Simulation summary

Compound	Space group	Case	Functional	Remark	Result	experiment
orthorhombic MoW₂O₉	Cmmm, #65	ε_biax = -4.5% in the (010) plane	r²SCAN	doubtful	effective mass of electrons 0.24 m₀	-
zinc-blende cadmium telluride	F4̄3m, #216	-	r²SCAN	-	V/N 35.3 Å^3/atom	volume = 34.01 Å³/atom (diffraction)
CuAu-ordered GaP₀.₅As₀.₅	-	-	LDA	-	calculated minimum vertical band gap 1.052 eV	GaP0.5As0.5 (alloy, F-43m): smallest direct gap = 2.04 eV (polycrystal, 1e+17 carriers per cm³, 300 K, electroreflectance)
rhombohedral Pb₄ZnSe₄S₄	R3m, #160	-	PBE	-	V/N 28.3 Å^3/atom	-